| formula | symmetry | system | method | remark | calculated least direct gap [eV] | experiment |
|---|---|---|---|---|---|---|
| tetragonal O4 V1 Yb1 | No. 141 | - | SCAN | - | 1.03 | band gap = 3.79 eV (optical absorption) |
| ferroelectric Sn2P2S6 | - | single point on the r2SCAN geometry | LAK | it relaxed far from the starting structure | 2.66 | - |
| double perovskite Ca3WO6 | - | - | vdW-DF3-opt2 | - | 3.38 | - |
| brannerite-type MgV2O6 | - | - | B3LYP | it relaxed far from the starting structure | 4.64 | - |
| holmium orthoferrite (HoFeO3) | - | - | PBE0 | 4f levels left out | 4.41 | optical gap = 2.07 eV (taking the gap as direct, at room temperature, from a Tauc plot of absorbance, on a polycrystal) |
| monoclinic TlGaSe2 | - | structure relaxed with r2SCAN+rVV10 | r²SCANh | - | 2.10 | - |
| orthorhombic Bi1 P1 S4 | No. 73 | structure relaxed with r2SCAN+rVV10 | LC-ωPBE | - | 6.86 | - |
| monoclinic LaPO4 | - | single point on the r2SCAN geometry | PBE0 | - | 8.38 | optical gap = 8.0 eV (host exciton creation energy near 10 K) |
| ferroelectric LiTaO3 | No. 161 | single point on the r2SCAN geometry | PBEsol-1/2 | - | 5.77 | smallest direct gap = 4.9 eV (298 K) |
| triclinic Br5 Nb1 | No. 2 | structure relaxed with r2SCAN+rVV10 | DD-r²SCANH with spin-orbit coupling | - | 2.97 | - |
| monoclinic B3 Ca5 F1 O9 | No. 8 | - | optB86b-vdW | - | 4.39 | - |
| orthorhombic Ba2SiO4 | - | single point on the r2SCAN geometry | G0W0 from HSE06 | - | 7.87 | - |